Computed values

formula	symmetry	system	method	remark	result	measured
Mg3GeC2N6	C2/m	-	HSE06	doubtful: the cell and its end members may not have kept one structure	excess enthalpy over a mechanical mixture of R-3m MgCN2 and R-3m MgGeN2 208.7 meV atom⁻¹	-
MgZnIn4O8 (magnesium zinc indium oxide)	R3m	-	r2SCAN+D3(BJ)-ATM	-	volume per atom 13 A^3/atom	-
Ge3SSe2Y6	C2/m	+0.75% isotropic strain within the (001) plane	PBEsol	without LO-TO splitting	top zone-centre optical mode 223 cm⁻¹	-
Y-Pt-Ni compound Y2PtNi	P4/mmm	-	MACE-MPA-0 (machine-learned potential)	without LO-TO splitting	top zone-centre optical mode 160 cm⁻¹	-
GaAl2As3 (gallium aluminum arsenide)	I-4m2	under uniaxial strain of +2% in the [001] direction	HSE06	-	computed electronic band gap 2.0 eV	-
Fe5Al2	R-3m	-	EAM (force field)	-	Hill shear modulus 70.05 GPa; modulus of elasticity (Hill average) 180.6 GPa; elastic modulus C11 244.0 GPa; elastic modulus C12 98.16 GPa; elastic modulus C13 82.51 GPa; elastic modulus C33 267.7 GPa	-
Fe2AlB2	Cmmm	-	r2SCAN	-	ΔHf -0.3 eV per atom	-
Lu-Zr-Rh compound Lu2ZrRh	P4/mmm	-	LDA	-	computed electronic band gap 0.0 eV	-
Cl2I4K2Sn	C2/m	-	HLE16	-	average electron effective mass 0.69 mₑ	-
GeHf2O8Sn	C222	-	SevenNet-l3i5+D3(BJ) (machine-learned potential)	-	volume per atom 13 A^3/atom	-
CrGa2S4 (chromium gallium sulfide)	P-3m1	+1.5% biaxial strain in (0001), no Poisson relaxation	r2SCAN+rVV10	-	average nearest-neighbour interatomic distance 2.307 Å; minimum distance from Cr to its nearest neighbors 2.495 Å; maximum first-shell bond length around chromium 2.495 Å	-
SnS2 (tin sulfide)	R-3m	+1.6% biaxial strain in (0001), no Poisson relaxation	PET-MAD-S 1.6+D3(BJ) (machine-learned potential)	without LO-TO splitting	top zone-centre optical mode 360 cm⁻¹	unstrained SnS2 (P-3m1): highest zone-centre phonon = 339 cm⁻¹ (single crystal, room-temperature far-infrared reflectivity)